Computed values

Task: estimate the HSE06 result for ZnS in P6_3mc, No. 186 (at 7.5 GPa).
Answer: calculated band gap 3.80 eV
Experiment gives ZnS (F-43m) at ambient pressure a band gap of 3.7 eV (295 K, optical transmission).

Q: What does HSE06 give for Ag3CuSe2 in R-3m, No. 166?
A: The calculated band gap is 2.29 eV.

Task: estimate the r2SCAN result for TiNb15 in Pm-3m, No. 221 (+1.6% biaxial strain in the (110) plane).
Answer: calculated band gap 0.00 eV

Q: What does HSE06 give for NaScAs2O7 in C2, No. 5 (+1% biaxial strain in the (001) plane)?
A: The calculated band gap is 5.74 eV.

Task: estimate the HSE06 result for InScB2N4 in P3m1, No. 156 (on the lattice of InAlB2N4).
Answer: calculated band gap 2.72 eV

Q: What does optB86b-vdW give for InScZnO4 in R3m, No. 160 (-1% biaxial strain in the (0001) plane)?
A: The calculated band gap is 1.84 eV.

Task: estimate the rev-vdW-DF2 result for Mg4Sc6HfZr in I4/mmm, No. 139 (+1% biaxial strain in the (001) plane).
Answer: calculated band gap 0.00 eV

Task: estimate the HSE06 result for KInBr3 in R-3, No. 148.
Answer: calculated band gap 2.21 eV